Computed values

Formula	Space group	System	Theory	Remark	Result	measured
Ba3Pb3P4S16	C2/m	-	PBEsol	-	formation energy from the elements -0.8 eV/atom	-
trigonal ordered Sc0.5In0.5N	P3m1	-	PET-MAD-S 1.6 (machine-learned potential)	-	mean atomic volume 15 Å3/atom	-
CaBiI	Fmmm	at 6 GPa	PBE	-	mean atomic volume 30 Å3/atom	-
cubic Au-Ni-Zn compound AuNiZn2	Fm-3m	-	PBEsol	-	DOS near EF (about ±0.2 eV) 0.417 states/eV per atom; average band velocity magnitude at EF 8.284 10⁵ m/s	-
trigonal SiO2	P3121	5 GPa	PBEsol	doubtful: it includes the strain energy of another functional's geometry	ΔH relative to P6222 -52.63 meV per atom	-
Hg2Cd2SeSTe2	Pmm2	-1% biaxial strain in the (001) plane	Stillinger-Weber (force field)	-	E_strained − E_unstrained 1.171 meV per atom; average in-plane stress (tensile positive) -0.630 GPa	-
W3MoS7Te	-	sheet, +2.4% biaxial strain in its plane	r2SCAN	-	average nearest-neighbor distance ⟨dNN⟩ 2.445 angstrom; height difference Δz between the highest and lowest atoms 3.542 angstrom; d_min(Mo–first shell) 2.419 angstrom; longest Mo–X distance (X = first-shell neighbor) 2.441 angstrom	-
monoclinic tantalum platinum sulfide TaPtS4	P2/m	-	PBE+D3(BJ)	-	DOS near EF (about ±0.2 eV) 0.574 states/eV per atom	-
cubic sodium iodide NaI	Fm-3m	(001) plane strained biaxially by +2.4%	LDA	-	mean atomic volume 32 Å3/atom	unstrained NaI (Fm-3m): volume 33.90 Å³/atom (diffraction)
Ca4ZnO5	I4/mmm	-3% uniaxial strain along [001]	PET-MAD-S 1.6+D3(BJ) (machine-learned potential)	-	E_strained − E_unstrained 8.695 meV per atom; uniaxial stress (tension positive) -7.598 GPa	-
monoclinic tin platinum sulfide SnPtS4	P2/m	-	PBE+D3(BJ)	-	formation energy from the elements -0.5 eV/atom	-
monoclinic cesium mercury chloride Cs2HgCl4	P21	(010) plane strained biaxially by -1.6%	PBEsol+D3(BJ)	doubtful: it relaxed to a cell whose proportions differ from the given one's by over 8%	hole conductivity effective mass (directional harmonic mean) 0.916 m0; E_strained − E_unstrained 2.029 meV per atom; average in-plane stress (tensile positive) -0.686 GPa	-